- CaSiP$_{2}$ in I-42d: TASK calculated E$_{g}$ 2.17 eV
- Mg$_{2}$AgZn$_{2}$Hg in C2/m: r2SCAN mean density of states in a window of roughly ±0.4 eV centred on E$_{F}$ 0.255 states/eV per atom, maximum zone-centre vibrational frequency of the computational cell 252.8 cm⁻¹
- Zn$_{3}$S$_{2}$Se in Pmn2$_{1}$: PBEsol wavenumber of the lowest-lying optical phonon at the Brillouin zone centre (negative if imaginary) 52.35 cm⁻¹, lattice thermal conductivity at 300 K, averaged over x, y and z 15.69 W/mK, direction-averaged lattice contribution to the thermal conductivity at 300 K with every element isotopically pure 16.38 W/mK
- Gd3NiAg2 in P4/mmm: PBEsol K$_{0}$ 74 GPa
- AgInTe2 in I-42d, at 1.5 GPa: PET-MAD-S 1.6 (machine-learned potential) (remark: without LO-TO splitting) highest phonon wavenumber at q = 0 (without LO–TO splitting) 169 cm⁻¹; vs experiment: AgInTe2 (I-42d) at ambient pressure: highest zone-centre phonon = 168 cm⁻¹ (far-infrared reflectivity)
- MgYRhCu in F-43m: PET-OMat-S (machine-learned potential) wavenumber of the lowest-lying optical phonon at the Brillouin zone centre (negative if imaginary) 86.45 cm⁻¹
- ScPdSn in F-43m: r2SCAN elastic stiffness c44 33.89 GPa, ν$_{H}$ 0.345, polycrystalline longitudinal elastic wave velocity v$_{l}$ 4.670 km s⁻¹, shear sound speed (polycrystalline) 2.274 km s⁻¹, Debye temperature from elastic constants 272.9 K
- NaAlSe$_{2}$S in Cm: PBEsol (remark: doubtful: it relaxed to a cell whose proportions differ from the given one's by over 8%) wavenumber of the lowest-lying optical phonon at the Brillouin zone centre (negative if imaginary) -145.6 cm⁻¹
- Mg$_{2}$AgGaSe$_{4}$ in I-42m: PBEsol calculated E$_{g}$ (direct) 1.329 eV
- SrZnInGe$_{2}$ in Imm2: HISS volume per atom 22.9 Å³/atom
- SnSb$_{2}$Te$_{4}$ in R-3m, under uniaxial strain of -1% in the [1-100] direction: rVV10 strain energy 0.521 meV/atom, uniaxial stress (tension positive) -0.485 GPa
- NbWSSe$_{3}$ in P3m1, under biaxial strain of +1.6% in the (0001) plane, other dimensions fixed: rVV10 (remark: without LO-TO splitting) highest phonon wavenumber at q = 0 (without LO–TO splitting) 350 cm⁻¹
- Ti$_{5}$Al$_{2}$ in C2/m, P = 3 GPa: r2SCAN volume per atom 16.2 Å³/atom
- Hf$_{2}$ZrN in Cmmm, under uniaxial strain of +1.2% in the [010] direction: r2SCAN+rVV10 volume per atom 17.6 Å³/atom
- WMoS$_{4}$ in P-6m2: PBEsol+DMFT maximum long-time d-shell magnetic moment in the paramagnetic phase 0.000 μB, max. instantaneous d moment 1.725 μB
- Ag2TiCl6 in R-3: DSH calculated E$_{g}$ 3.96 eV
- dialuminum triselenide (Al$_{2}$Se$_{3}$) in Cc, +2% equibiaxial strain in (001): PET-MAD-S 1.6 (machine-learned potential) volume per atom 26.2 Å³/atom; vs experiment: unstrained Al2Se3 (Cc): volume = 24.63 Å³/atom (diffraction)
- Cs2K2H3Br in Pmmm: r2SCAN+D4 maximum zone-centre vibrational frequency of the computational cell 688.1 cm⁻¹
- Fe5Rh in C2/m: MACE-MPA-0 (machine-learned potential) G$_{VRH}$ 83.39 GPa, Hill-averaged Young's modulus 218.0 GPa, ν$_{H}$ 0.307, polycrystalline longitudinal elastic wave velocity v$_{l}$ 5.948 km s⁻¹, shear sound speed (polycrystalline) 3.140 km s⁻¹, Debye temperature from elastic constants 450.3 K
- Ti$_{4}$GaSiC$_{2}$ in P-6m2: r2SCAN length of lattice vector a 3.059 Å, c-axis length 13.06 Å, D$_{calc}$ 4.915 g cm⁻³, average distance from each atom to its closest neighbor 2.268 Å
- YRu$_{2}$GeP in I4mm: PBEsol+SOC mean density of states in a window of roughly ±0.4 eV centred on E$_{F}$ 0.395 states/eV per atom
- CaMg3C8 in Immm: HSE06 calculated E$_{g}$ 3.36 eV
- strontium scandate (SrSc$_{2}$O$_{4}$) in Fd-3m: revM06 calculated E$_{g}$ (direct) 7.710 eV
- VMn2 in I4/mmm: PET-OMat-S (machine-learned potential) formation energy -0.13 eV/atom